* rhombohedral SnGeSeTe in #160: DFT (r2SCAN) cell volume per atom 28.2 Å3/atom
* trigonal sulfur in #152: DFT-PBE (remark: doubtful) cell volume per atom 34.4 Å3/atom; vs lab value: S (Fddd): volume = 25.76 Å³/atom (298 K, diffraction)
* orthorhombic Ni₅Fe₃ in #25, (001) biaxial strain, ε = +0.5%: MEAM (force field) cell volume per atom 11.4 Å3/atom
* trigonal ZnCdTe₂ in #156: Stillinger-Weber (force field) cell volume per atom 31.0 Å3/atom